Calculated properties

| Compound | Space group | System | expt. | Theory | Remark | Result |
|---|---|---|---|---|---|---|
| tetragonal CsRbAgCl$_{7}$ | I$\bar{4}$m2 | - | - | r²SCAN+D4 | doubtful | hole effective mass (harmonic mean over directions) 0.893 m_e |
| Mg2Cd3Se5 | R-3m | +1.8% shear strain between [1-100] and [11-20] | - | DD-r²SCANH | - | calculated E$_{g}$ (direct) 1.829 eV |
| tetragonal LiY$_{2}$AuO$_{2}$Te$_{2}$ | P$\bar{4}$m2 | - | - | DFT (LDA) | - | calculated band gap 0.6 eV |
| VAs2 | P6422 | - | - | DFT-PBEsol | - | ΔE$_{f}$ -0.1 eV atom⁻¹ |
| In2Al3As5 | I-4m2 | at 2 GPa | - | hybrid DFT (HSE06) | - | calculated E$_{g}$ (direct) 1.873 eV |
| SrSi2 | Pnma | - | - | DFT (r2SCAN) | - | m$_{e}$* 0.40 m_e |
| Mg4RhCu | I422 | - | - | hybrid DFT (HSE06) | - | ΔE$_{f}$ -0.3 eV atom⁻¹ |
| tetragonal ScZrTi$_{2}$Bi$_{2}$ | I4mm | - | - | MACE-MPA-0 (machine-learned potential) | - | ΔE$_{f}$ -0.3 eV atom⁻¹ |
| rhombohedral V$_{2}$AuC | R3m | - | - | r²SCAN+SOC | - | ΔE$_{f}$ -0.5 eV atom⁻¹ |
| tetragonal LaGa$_{2}$Sb | P4/mmm | - | - | MACE-MPA-0 (machine-learned potential) | - | average volume per atom 25 Å³/atom |
| cubic ZrCoAs | F$\bar{4}$3m | (001) in-plane biaxial strain of +2.4%, no out-of-plane cell relaxation | - | DFT-PBEsol | - | lowest ω$_{opt}$(Γ) (< 0 if imaginary) 196.5 cm⁻¹ |
| trigonal TaWTi$_{2}$C$_{4}$ | P3m1 | - | - | SOGGA | - | average volume per atom 11 Å³/atom |
| tetragonal AuGaS$_{2}$ | I$\bar{4}$2m | - | - | r²SCAN+D3(BJ) | - | ΔE$_{f}$ -0.5 eV atom⁻¹ |
| rhombohedral GaAl$_{2}$B$_{2}$Sb$_{5}$ | R3m | - | - | revTPSS | doubtful: it includes the strain energy of another functional's geometry | ΔE$_{f}$ 0.3 eV atom⁻¹ |
| monoclinic Nb$_{2}$Ru$_{2}$CN | Pm | - | - | HISS | - | calculated band gap 0.0 eV |
| RbKSb2S4 | C2 | - | - | DFT (r2SCAN) | without LO-TO splitting | ω$_{max}$(Γ) 338 cm⁻¹ |
| TiNi | Pnma | - | TiNi (phase not stated): formation enthalpy = -66.53 kJ/mol (298 K) | SOGGA11 | doubtful: it relaxed to a cell whose proportions differ from the given one's by over 8% | ΔE$_{f}$ -0.4 eV atom⁻¹ |
| tetragonal CsAgI$_{2}$ | P4/nmm | - | - | DFT (r2SCAN) | - | lowest ω$_{opt}$(Γ) (< 0 if imaginary) 19.61 cm⁻¹ |
| tetragonal hydrogen (H) | I4/mmm | at p = 2 GPa | - | r²SCAN+D3(BJ) | doubtful: two programs disagree under rVV10 | average volume per atom 7 Å³/atom |
| ZnCd2HgSe4 | Cm | - | - | Stillinger-Weber (force field) | - | bulk modulus 57 GPa |
| monoclinic Cd$_{2}$Si$_{2}$PSbAs$_{2}$ | C2 | +1% strain applied along the [010] axis | - | DFT (r2SCAN) | - | strain energy 0.509 meV per atom; uniaxial stress (tension positive) 0.663 GPa |
| MnCoNi4 | Pmm2 | at 10 GPa | - | MEAM (force field) | - | lowest ω$_{opt}$(Γ) (< 0 if imaginary) 113.4 cm⁻¹ |
| monoclinic Ge$_{7}$C | Cm | - | - | DFT (LDA) | - | lowest ω$_{opt}$(Γ) (< 0 if imaginary) 67.34 cm⁻¹ |
| monoclinic Rh$_{2}$PtCu$_{3}$ | Pm | - | - | DFT-PBEsol | - | average volume per atom 13 Å³/atom |
| Rb2NaInCl4 | P2/m | - | - | DFT (r2SCAN) | - | ⟨d⟩ from the Cl site to its 6 NNs 3.172 Å |
| tetragonal Nb$_{10}$FeCo | I4/mmm | - | - | PBEsol+SOC | - | electronic DOS in a window of about ±0.4 eV centered on the Fermi energy 1.106 states/eV per atom; maximum site-projected spin moment 1.081 μ_B; largest single-atom μ$_{orb}$ (magnitude) 0.050 μ_B |
| 2H-copper aluminum dioxide | - | -1.5% strain applied along the [1$\bar{1}$00] axis | - | DFT (r2SCAN) | - | avg. transverse strain ε$_{T}$ 0.260 % |
| monoclinic gadolinium orthotantalate (GdTaO$_{4}$) | P2/c | - | GdTaO4 (C2/c): saturation moment per atom = 1.147 μB (powder, saturating magnetisation at 2 K and 9 T) | DFT (r2SCAN) | - | net magnetic moment μ 1.2 μB per atom |
| chalcopyrite lithium indium ditelluride | I$\bar{4}$2d | - | band gap = 1.46 eV (chalcopyrite) | HISS+SOC | - | calculated band gap 2.2 eV |
| monoclinic Ti$_{4}$GaSn | C2/m | - | - | DFT (r2SCAN) | - | intrinsic resistivity at 300 K 32 μΩ-cm |
| W2MoPt | P4/mmm | - | - | hybrid DFT (HSE06) | - | lowest ω$_{opt}$(Γ) (< 0 if imaginary) 127.5 cm⁻¹ |
| rhombohedral AlBAs$_{2}$ | R3m | - | - | DFT (r2SCAN) | - | lowest ω$_{opt}$(Γ) (< 0 if imaginary) 64.37 cm⁻¹ |